First-principles data

With PBE, we obtain for an aluminum-on-zinc substitution (site 3 of 4) in ordered Mg0.2Zn0.8O [Cm] (1 in 12) a calculated widest DOS gap near the Fermi level EF of 1.200 eV and a calculated highest occupied to lowest unoccupied eigenvalue gap of 0.000 eV. In the lab, Mg0.2Zn0.8O (wurtzite, P63mc) shows a band gap of 3.58 eV (film, 300 K, UV-Vis transmittance and reflectance).

Calculations on a sheet of Pt2SSe2Te with PBE+D3(BJ) yield an a-axis length of 3.770 Å and a distance between the outermost atomic planes of 7.714 Å.

With PBEsol, we obtain for the (1 0 0) surface of nickel indium antimonide (Ni2InSb) [Pmn21] (7.6 Å film) a surface energy per unit area of 1.2 J m⁻².

With PBEsol, we obtain for the (11-20) surface of InBNP [R3m] (10.2 Å film) an EA of 4.5 eV.

Calculations on the (0 0 1) surface of Fe-Co compound FeCo2 [I4/mmm] (5.3 Å film) with PBEsol yield a DOS near EF (about ±0.2 eV) of 1.292 states/eV per atom, a DOS spin polarization near EF of -68.83 % and a largest local spin magnetic moment μ_spin of 2.471 Bohr magnetons.

Calculations on In4GaSb2P3 [Cm] with PBEsol yield a mass density of 5.216 g/cm³, an average nearest-neighbor distance ⟨dNN⟩ of 2.540 Å, an a-axis length of 22.23 Å, a length of lattice vector b of 4.259 Å, a unit-cell parameter c of 6.037 Å and an angle between the a and c axes of the conventional cell of 105.5 °.

Calculations on the (11-20) surface of ordered Ge0.75Si0.25 [R3m] (4.0 Å film, hydrogen-capped) with MS2 yield an EA of 2.7 eV.

Calculations on the (11-20) surface of zinc indium aluminum oxide (ZnInAlO4) [R3m] (6.6 Å film) with r2SCAN yield an EA of 4.1 eV.

With optB88-vdW, we obtain for the (1 0 0) surface of MoGeSi [I4mm] (8.2 Å film) (remark: doubtful: it includes the strain energy of another functional's geometry) a surface energy per unit area of 2.2 J m⁻².

Calculations on gallium aluminum phosphide (GaAl5P6) [Pmm2] with LDA yield a mean atomic volume of 20 Å³ per atom.

Calculations on a tin-on-bismuth substitution in Ca-Mg-Bi compound CaMg2Bi2 [P-3m1] (1 in 12) with LDA yield an energy of substitution of 0.8 eV.

Calculations on the (0 1 0) surface of cadmium cobalt fluoride (CdCoF4) [Cmmm] (3.5 Å film) with RPBE yield a total magnetic moment per atom of 0.5 μB/atom.

Calculations on the (0 0 1) surface of vanadium boride (V2B3) [Cmcm] (7.5 Å film) with PBE yield an average nearest-neighbor distance ⟨dNN⟩ of 1.924 Å, a slab thickness between the outermost nuclei of 5.991 Å and a shortest interatomic distance d_min of 1.699 Å.

Calculations on the (11-20) surface of sodium copper antimonide (NaCu4Sb2) [R-3m] (4.3 Å film) with PBE yield a surface energy per unit area of 0.7 J m⁻².

Calculations on the (0 1 0) surface of monoclinic NaOH (11.8 Å film) with r2SCAN yield a surface energy per unit area of 0.5 J m⁻².

With PBEsol, we obtain for magnesium cadmium zinc sulfide (MgCdZn2S4) [Pm] a calculated widest DOS gap near the Fermi level EF of 1.964 eV and a calculated highest occupied to lowest unoccupied eigenvalue gap of 1.964 eV.